FLiO4SiSr2 (P21/m) by DFT (r2SCAN) -> volume per atom 12.6 Å^3/atom
AlEu2O6Ta (R-3) by DFT (PBE) -> maximum on-site magnetic moment 6.66 μB, saturation magnetization 1.36 T, energy change from FM to the most stable non-FM ordering 1 meV per magnetic atom
KMn6O12 (P-1) by r²SCAN+U -> ΔHf -1.88 eV atom⁻¹
Cu5Ni2O7 (P1) by DFT (r2SCAN) -> ΔHf -0.84 eV atom⁻¹
LiGeTaO5 (Cc) by DFT (r2SCAN) -> calculated electronic band gap 4.24 eV
BaLiSb (P63/mmc) by r²SCANh -> volume per atom 32.1 Å^3/atom; vs experiment: volume = 31.22 Å³/atom (293 K, diffraction)
CoN (F-43m) by DFT (r2SCAN) -> volume per atom 9.6 Å^3/atom
Re7Si6Zr4 (Im-3m), no spin by DFT (r2SCAN) -> ΔHf -0.52 eV atom⁻¹
Ga2Nb3Ti4 (I4/mmm) by DFT (r2SCAN) -> ρ 6.72 g/cc, ΔE vs. competing phases 48 meV atom⁻¹, atomization energy per atom 5.13 eV atom⁻¹, DOS at EF 1.01 per eV per atom
Ti3Cl2 (P-3m1) by rev-vdW-DF2 -> volume per atom 18.2 Å^3/atom
KC2N3 (P-62m) by hybrid DFT (HSE06) -> calculated electronic band gap 3.65 eV
Mn2PdRhTe2 (P-4m2) by DFT (r2SCAN) -> ΔHf -0.46 eV atom⁻¹
H3IS (R3m) by r²SCAN+D4 -> volume per atom 17.9 Å^3/atom
amakinite (ferrous hydroxide) by DFT (r2SCAN) -> ρ 3.60 g/cc, ΔE vs. competing phases 86 meV atom⁻¹, atomization energy per atom 4.12 eV atom⁻¹; vs experiment: density = 3.4 g/cm³ (C6 type), cohesive energy = 1918.9 kJ/mol (298 K)
bismuth sulfobromide (BiSBr) (Pnma) by DD-r²SCANH with spin-orbit coupling -> calculated electronic band gap 2.36 eV; vs experiment: band gap = 1.95 eV (experimental value quoted from Springer Materials)
HfNiS2 (P3m1), no spin by DFT (r2SCAN) -> volume per atom 16.7 Å^3/atom
AcIS (P4/nmm) by DFT (r2SCAN) -> volume per atom 33.9 Å^3/atom
AcHgRbTe3 (Cmcm) by hybrid DFT (HSE06) -> calculated direct gap Eg^dir 1.77 eV
Sb2Se2Te (R-3m) by r²SCAN+D4 -> volume per atom 29.2 Å^3/atom; vs experiment: Sb2Se2Te (R3m): volume = 28.79 Å³/atom (diffraction)
B3KN6Sr4 (Im-3m) by DFT (r2SCAN) -> ρ 3.63 g/cc, ΔE vs. competing phases 20 meV atom⁻¹, atomization energy per atom 5.11 eV atom⁻¹
PdS2Sr (Cmcm) by hybrid DFT (HSE06) -> calculated electronic band gap 1.32 eV
AlMnPdTi (F-43m) by DFT (r2SCAN) -> volume per atom 14.8 Å^3/atom
K2NiF6 (Fm-3m) by DFT (r2SCAN) -> magnetic moment per atom 0.00 Bohr magnetons per atom
MgIn2S4 (Imma), gap: G0W0, wavelength: 450, thickness: 500 by G0W0 from r²SCAN -> calculated target G0W0 bandgap for the scissors-shifted spectrum 2.35 eV
SnTeTh (I4/mmm) by DFT (PBE) -> ρ 8.87 g/cc, atomization energy per atom 4.93 eV atom⁻¹, DOS at EF 0.25 per eV per atom
NiPtZn2 (P4/mmm) by DFT (r2SCAN) -> G-modulus 66 GPa, Young's modulus 175 GPa
calcium azide (Ca(N3)2) (Fd-3m) by hybrid DFT (HSE06) -> calculated direct gap Eg^dir 5.57 eV
calcium thiosilicate (Ca2SiS4) (Pnma) by r²SCANh -> calculated electronic band gap 4.22 eV
FeH6Hf (F-43m) by DFT (r2SCAN) -> ρ 6.86 g/cc, ΔE vs. competing phases -95 meV atom⁻¹, atomization energy per atom 3.43 eV atom⁻¹
Bi6LuMn5 (R-3m) by DFT (r2SCAN) -> maximum on-site magnetic moment 4.23 μB, saturation magnetization 0.77 T, magnitude of the spin polarization at the Fermi level 40 %, energy change from FM to the most stable non-FM ordering 10 meV per magnetic atom
Br4PtTl2 (P4/mmm) by DFT (r2SCAN) -> volume per atom 34.8 Å^3/atom
CsSrSb (P4/nmm) by DFT (r2SCAN) -> volume per atom 48.4 Å^3/atom